Simulation summary

monoclinic P6Ra3Si4 (P21/m, no. 11) | r2SCAN | volume per atom: 25.5 A^3/atom
BaRh2 (Fd-3m) | r2SCAN | volume per atom: 20.2 A^3/atom
tetragonal AgBO4Zn2 (I-42m, no. 121) | r2SCANh | volume per atom: 10.3 A^3/atom
orthorhombic Ba3O7Sr4 (Immm, no. 71) | HSE06 | volume per atom: 18.9 A^3/atom
tetragonal AlCu2InS4 (I-4, no. 82) | r2SCAN | volume per atom: 19.7 A^3/atom
tetragonal NiRh3 (I4/mmm, no. 139) | r2SCAN | volume per atom: 13.1 A^3/atom
orthorhombic FeIrO8Sr4 (Cmmm, no. 65) | r2SCAN | volume per atom: 13.8 A^3/atom
tetragonal GeLaTi (P4/nmm, no. 129) | PBEsol | volume per atom: 22.3 A^3/atom
Sr2(O2)F2 (C2/m) | r2SCAN+rVV10 | volume per atom: 15.3 A^3/atom
monoclinic CuNa4O3 (Cc, no. 9) | r2SCAN+U+rVV10 | volume per atom: 14.2 A^3/atom
hexagonal BNi4Y (P6/mmm, no. 191) | r2SCAN | volume per atom: 12.2 A^3/atom
orthorhombic AlCuTa (Amm2, no. 38) | r2SCAN | volume per atom: 14.3 A^3/atom
rhombohedral Bi6O8S (R-3, no. 148) | r2SCAN | volume per atom: 18.7 A^3/atom
Cd2MnTe3 (I-4m2) | r2SCAN+rVV10 | volume per atom: 33.3 A^3/atom
NiAs-type SbTi (P63/mmc, no. 194) | r2SCAN | volume per atom: 22.1 A^3/atom; vs experimental value: volume = 22.91 Å³/atom (diffraction)
Zn3TeS2 (Cc) | HSE06 | volume per atom: 22.7 A^3/atom
orthorhombic CuPm (Cmcm, no. 63) | r2SCAN | volume per atom: 22.9 A^3/atom
rhombohedral Bi2CoFeO6 (R3, no. 146) | HSE06 | volume per atom: 11.7 A^3/atom
orthorhombic Cs3IrO4 (Pnma, no. 62) | r2SCAN | volume per atom: 24.1 A^3/atom
β-SeSn (Cmcm, no. 63) | r2SCAN+rVV10 | volume per atom: 26.4 A^3/atom; vs experimental value: SeSn (Fm-3m): volume = 27.27 Å³/atom (diffraction)
monoclinic Sc5Se2 (C2/c, no. 15) | r2SCAN | volume per atom: 22.0 A^3/atom
monoclinic P4S6 (P21/m, no. 11) | r2SCAN+D4 | volume per atom: 23.9 A^3/atom
cubic O4SiV2 (Fd-3m, no. 227) | HSE06 | volume per atom: 9.9 A^3/atom
cubic BaMgO6SrTe (F-43m, no. 216) | r2SCAN | volume per atom: 13.0 A^3/atom
Li2Ba2CeO5 (C2/m) | HSE06 | volume per atom: 15.0 A^3/atom
L12 TaRh3 (Pm-3m) | r2SCAN | volume per atom: 14.4 A^3/atom; vs experimental value: volume = 14.38 Å³/atom (diffraction)
Sc4SiN3 (C2/m) | HSE06 | volume per atom: 13.2 A^3/atom
rhombohedral CoCsF6 (R-3m, no. 166) | HSE06 | volume per atom: 18.7 A^3/atom
hexagonal CoIr (P-6m2, no. 187) | r2SCAN | volume per atom: 12.9 A^3/atom
tetragonal ordered Mg0.75Hg0.25Te (I-42m, no. 121) | r2SCAN | volume per atom: 34.2 A^3/atom
monoclinic ordered Ba0.2Sr0.8O (C2/m, no. 12) | r2SCAN+U | volume per atom: 18.0 A^3/atom
monoclinic AgHg2InSe4 (Cm, no. 8) | r2SCAN+rVV10 | volume per atom: 28.1 A^3/atom